Benchmark for C10H8N4O2 (P-1)

Volume
- calculated, r²SCAN+rVV10: 9.78 Å³/atom
- measured: 10.26 Å³/atom (293 K, diffraction)